Computed values

crystal, space group, system, functional, remark, result, measured
TiCrCl6, -, two-dimensional structure, r2SCAN meta-GGA, -, net moment 0.50 μB/atom, -
orthorhombic Pb2SSe, #69, -, PET-MAD-S 1.6 (machine-learned potential), without LO-TO splitting, top optical phonon 190 cm-1, -
beta-UCdO4, -, "neutral O vacancy (3-fold site), 24-site supercell, all Δμ = 0 relative to the elemental phases", GGA-PBEsol, -, defect formation energy 4.24 eV, -
monoclinic BaSr3Ge2As4, #4, -, HSE06 hybrid DFT, doubtful: it includes the strain energy of another functional's geometry, energy of mixing from Ba2GeAs2 and Sr2GeAs2 in the P21/c structure 5.025 meV/atom, -
W2MoVO8, Cmmm, "(010) surface, 6.8 Å film", GGA-PBEsol, -, surface energy 1.10 J/m2, -
FrAgSnCl2F4, C2, -, HSE06 hybrid DFT, -, mean distance from Cl to its nearest neighbour 2.445 Å, -
Ir3RhCo4, R3m, "(11-20) surface, 4.0 Å film", GGA-PBEsol, -, surface energy 2.92 J/m2, -
orthorhombic NbMo4, #69, "(010) facet, 9.0 Å slab", r2SCAN meta-GGA, -, density of states within about 0.2 eV of the Fermi level 0.831 states/eV per atom, -
trigonal InSiTe3, #162, "Bi substituting for In, 1 out of 6", r2SCAN+rVV10, -, substitution energy 0.50 eV, -
tetragonal barium magnesium disilicate, -, -, HSE06 hybrid DFT, -, lattice constant a 8.212 Å; lattice constant c 5.426 Å; density 4.240 g/cm³; mean distance to the nearest neighbour 1.826 Å; mean distance from Ba to its 8 nearest neighbours 2.799 Å, "a = 8.204, c = 5.406 Å (single crystal, single-crystal X-ray diffraction); Ba2MgSi2O7 (phase not stated): density = 4.26 g/cm³ (Eu-doped)"
monoclinic Cu3Ga3Se2Te4, #9, "Sb substituting for Se (site 1 of 2), 1 out of 4", GGA-PBEsol, -, calculated gap between filled and empty levels 0.000 eV, -
SrMgZn2F8, Cmmm, "(010) surface, 7.0 Å film", vdW-DF, -, electron affinity 2.95 eV, -
orthorhombic TiV3, #63, "(001) facet, 6.3 Å slab", HSE06 hybrid DFT, -, calculated band gap 0.00 eV, -
monoclinic Cu4Mg2SiGeSe7S, #6, -, GGA-PBEsol, -, energy of formation -0.52 eV/atom, -
trigonal HfTiP, #157, "neutral P vacancy (next to 6 Hf and 3 Ti), 27-site supercell, all Δμ = 0 relative to the elemental phases", rev-vdW-DF2, doubtful: it includes the strain energy of another functional's geometry, defect formation energy 4.61 eV, -
tetragonal GaAlPSb, #115, "neutral Al-on-Ga antisite, 32-site supercell, all Δμ = 0 relative to the elemental phases", GGA-PBEsol, -, defect formation energy -0.17 eV, -